{"compound": "GaAl", "space_group": "C2/m", "system": "(100) surface, 14.2 Å film", "method": "DFT (LDA)", "E_vac − EF [eV]": 4.32}
{"compound": "cubic PaSO", "space_group": "F-43m", "method": "DFT-PBEsol", "theoretical band gap Eg [eV]": 0.00}
{"compound": "wurtzite MgTe (10-10)", "system": "4.0 Å film", "method": "DFT-PBE", "surface energy γ [J/m²]": 0.25}
{"compound": "tetragonal molybdenum tungsten oxide MoWO6", "space_group": "P4mm", "system": "vanadium at the Mo position, 1 in 4", "method": "DFT-PBE", "remark": "doubtful", "net spin magnetisation per cell [μB]": 0.108, "largest local spin magnetic moment μ_spin [μB]": 0.007}
{"compound": "trigonal WMo3STe7", "space_group": "P3m1", "system": "neutral vacancy on the Mo sublattice (VMo) (site 3 of 3), 36-atom cell, from the pure elements", "method": "DFT-PBE", "remark": "doubtful: it includes the strain energy of another functional's geometry", "defect formation enthalpy ΔHf [eV]": 3.04}
{"compound": "cubic tantalum carbide TaC (110)", "space_group": "F-43m", "system": "15.3 Å film", "expt.": "TaC (phase not stated): mean surface energy 1.29 J/m² (1373 K)", "method": "DFT-PBEsol", "surface energy γ [J/m²]": 2.45}
{"compound": "trigonal silver fluoride Ag2F (11-20)", "space_group": "P-3m1", "system": "7.2 Å film", "method": "DFT-PBE", "remark": "doubtful: it includes the strain energy of another functional's geometry", "surface energy γ [J/m²]": 0.53}
{"compound": "tetragonal yttrium scandium nitride YScN2", "space_group": "P4/mmm", "method": "DFT-PBE", "incompressibility [GPa]": 174}
{"compound": "tetragonal YPbPS", "space_group": "P4/mmm", "method": "DFT-PBE", "density of states N(E) averaged over approximately EF ± 0.2 eV [states/eV per atom]": 0.057}
{"compound": "tetragonal ZrO2 (101)", "system": "14.7 Å film", "expt.": "ZrO2 (phase not stated): electron affinity 2.4 eV", "method": "DFT (LDA)", "EA [eV]": 3.43}
{"compound": "triclinic calcium magnesium tungsten oxide CaMg5W2O12", "space_group": "P-1", "method": "DFT-r2SCAN", "average distance between Mg and its 6 nearest neighbours [Å]": 2.194}
{"compound": "trigonal Ti2VCN2", "space_group": "P-3m1", "system": "Nb at the vanadium position (Nb(V)), 1 in 4", "method": "DFT-PBE", "remark": "doubtful", "relative change in volume per atom [%]": 2.158}
{"compound": "orthorhombic SnHfSi2O8", "space_group": "Cmmm", "method": "DFT-r2SCAN", "volume per atom [Å³/atom]": 10.0}
{"compound": "hexagonal vanadium niobium nitride V2NbN3", "space_group": "P-6m2", "system": "neutral native N interstitial (N(i)), 24-atom cell, from the pure elements", "method": "MACE-MPA-0 (machine-learned potential)", "defect formation enthalpy ΔHf [eV]": 2.39}
{"compound": "orthorhombic lithium ruthenium antimonide Li2RuSb2 (010)", "space_group": "Cmcm", "system": "21.0 Å film", "method": "DFT-PBEsol", "surface energy γ [J/m²]": 0.17}
{"compound": "B1 NbC", "expt.": "volume 11.16 Å³/atom (diffraction)", "method": "DFT-PBEsol", "volume per atom [Å³/atom]": 11.0}